Computed values

cubic CsPbBr3 (Pm-3m) | LDA | directionally averaged hole effective mass (harmonic mean): 0.117 m_0; vs expt.: CsPbBr3 (Pnma): hole mass 0.26 m_e (angle-resolved photoelectron spectroscopy)
VMgSrO4 (#107) | BLYP | density of states within about 0.2 eV of the Fermi energy: 0.324 states/eV per atom | DOS spin polarization near EF: 84.45 % | largest atomic spin magnetic moment: 0.784 μ_B
B2 AlIr (#221) | GGA-PBE | density: 13.26 g/cm^3 | mean distance to the closest neighbouring atom: 2.612 Å | lattice parameter a: 3.016 Å | Ir-site bond length averaged over the 8 nearest neighbours: 2.612 Å; vs expt.: density 13.709 g/cm³ (X-ray), a = 2.987 Å
indium metaphosphate (InP3O9) (#9), +1.6% biaxial strain in the (001) plane | PBE0@PBE | theoretical band-gap energy: 6.93 eV; vs expt.: unstrained InP3O9 (phase not stated): band gap 5.6 eV
Ta2AgLaO7 (#119), -3% uniaxial strain along [110] | GGA-PBEsol | average volume per atom: 14.4 Å³/atom
TiLaNSe2 (#24) | MACE-MPA-0 (machine-learned potential) (remark: without LO-TO splitting) | highest Γ-point phonon frequency: 627 cm^-1
barium iron niobate (Ba2FeNbO6) (#139) | GGA-PBEsol | net spin moment: 0.50 μ_B/atom
Hf2Si4C5 (#166) | optB88-vdW (remark: doubtful: it includes the strain energy of another functional's geometry) | formation energy from the elements: -0.24 eV per atom
Co2TaTiSi2 (#31) | AM05 | theoretical band-gap energy: 0.00 eV
2H-SiC (P63mc) | GGA-PBEsol | average volume per atom: 10.4 Å³/atom; vs expt.: volume 10.34 Å³/atom (diffraction)
cobalt (Co) (#229) | LAK | density of states within about 0.2 eV of the Fermi energy: 0.857 states/eV per atom | mean magnitude of the group velocity on the Fermi surface: 5.295 10⁵ m/s | DOS spin polarization near EF: -70.08 % | largest atomic spin magnetic moment: 2.084 μ_B; vs expt.: Co (Im-3m): ordered moment 1.7 μB (film, for Co)
GaYN2 (#156), -1.2% biaxial strain in the (0001) plane | GGA-PBEsol (remark: without LO-TO splitting) | highest Γ-point phonon frequency: 641 cm^-1